Simulation summary

We ran HISS on the (11-20) surface plane of trigonal ordered HfSb<sub>0.5</sub>As<sub>0.25</sub>P<sub>0.25</sub> (P-3m1) (5.7 Å thick) and found that its vacuum work function is 4.10 eV.

We ran HSEsol on the (110) surface plane of tetragonal Nb-V-W compound NbV<sub>4</sub>W<sub>5</sub> (P4/mmm) (8.7 Å thick) and found that its vacuum work function is 5.01 eV.

We ran rMS-RPBEl on the (100) surface plane of tetragonal barium manganese ruthenium phosphide BaMnRuP<sub>2</sub> (I-4m2) (5.8 Å thick) and found that its vacuum work function is 3.36 eV.

We ran DFT-HSE06 on the (110) surface of FeSi2 (P4/mmm) (5.7 Å film) and found that its vacuum work function is 4.94 eV. Measurements on FeSi2 (Cmce) find a work function of 4.7 eV (film, ultraviolet photoelectron spectroscopy).

We ran DFT-PBEsol on the (11-20) surface of PtSbSe (P3m1) (7.8 Å film) and found that its vacuum work function is 4.75 eV.

When the (110) surface plane of orthorhombic Y<sub>4</sub>CN (Imma) (10.0 Å thick) is calculated with r2SCAN+rVV10+SOC, the vacuum work function is 2.72 eV.

When the (110) surface plane of tetragonal Sc-Zr-Ag compound Sc<sub>2</sub>Zr<sub>2</sub>Ag (I4/mmm) (9.0 Å thick) is calculated with DFT-r2SCAN, the vacuum work function is 3.37 eV.

When a (100)-oriented slab of Ba-Ca-Mg compound Ba<sub>6</sub>CaMg (~10 Å slab cut parallel to the {110} planes of the tetragonal parent structure) is calculated with DFT-HSE06 (remark: doubtful: this k-mesh is coarse for a metal), the vacuum work function is 2.41 eV.

When the (100) surface plane of monoclinic Y-Au-Ga compound YAu<sub>3</sub>Ga<sub>2</sub> (C2/m) (15.2 Å thick) is calculated with DFT (LDA), the vacuum work function is 4.60 eV.

We ran DFT-HSE06 on a (11-20) film of SrCu3 (about 10 Å thick) and found that its vacuum work function is 3.17 eV.

When a (10-10)-oriented slab of Fe-Sn compound Fe<sub>3</sub>Sn (thickness ≈ 9 Å) is calculated with MS-PBEl, the vacuum work function is 4.42 eV.

We ran DFT (LDA) on the neutral point defect S<sub>Sn</sub> in a sheet of niobium tin sulfide NbSn<sub>2</sub>S<sub>6</sub> (supercell of 27 atoms) (remark: doubtful) and found that its vacuum work function is 5.79 eV.

When a (001) film of Pt2Cu (about 11 Å thick, with Pd for the outermost Pt) is calculated with DFT-r2SCAN, the vacuum work function is 5.09 eV.

When the (010) surface of Au3GeSb (P-1) (12.4 Å film) is calculated with DFT-HSE06, the vacuum work function is 4.70 eV.

When the (10-10) surface plane of hexagonal Mg-Rh-Pt-In compound Mg<sub>3</sub>RhPt<sub>2</sub>In<sub>3</sub> (P-62m) (20.0 Å thick) is calculated with DFT-r2SCAN, the vacuum work function is 4.15 eV.

When a (100)-oriented slab of rubidium hyperoxide (RbO<sub>2</sub>) (thickness of about 10 Å, with substitution of the outermost Rb by Cs) is calculated with DFT-r2SCAN, the vacuum work function is 3.72 eV.

When the (101) surface of Ru2PtAl3 (P4/mmm) (5.7 Å film) is calculated with r2SCAN+SOC, the vacuum work function is 3.98 eV.

When the (110) surface plane of tetragonal Y-Ag-In compound Y<sub>3</sub>Ag<sub>2</sub>In (P4/mmm) (5.1 Å thick) is calculated with HSE03, the vacuum work function is 3.38 eV.

We ran r2SCAN+rVV10 on the (110) surface plane of tetragonal Hf-Fe-Cu compound Hf<sub>3</sub>Fe<sub>2</sub>Cu (P4/mmm) (10.9 Å thick) and found that its vacuum work function is 4.30 eV.

When the (0001) surface plane of rhombohedral In-Sn compound In<sub>6</sub>Sn<sub>7</sub> (R-3m) (10.1 Å thick) is calculated with TASK (remark: doubtful), the vacuum work function is 3.85 eV.

When a 2D sheet of TaHfS₂Se₂ (Cm, No. 8) (number of layers: 1) is calculated with HISS (remark: doubtful), the vacuum work function is 5.49 eV.

When the (100) surface plane of monoclinic Sr-Pt-Al compound Sr<sub>2</sub>Pt<sub>2</sub>Al<sub>3</sub> (C2/m) (9.7 Å thick) is calculated with DFT-HSE06, the vacuum work function is 3.01 eV.

We ran r2SCAN+D3(BJ)-ATM on the (10-10) surface plane of hexagonal Sr-Pd-In compound SrPdIn (P-62m) (13.0 Å thick) and found that its vacuum work function is 2.55 eV.

We ran TASK on the (0001) surface plane of hexagonal Nb-Ni compound NbNi<sub>3</sub> (P6<sub>3</sub>/mmc) (8.5 Å thick) and found that its vacuum work function is 4.53 eV.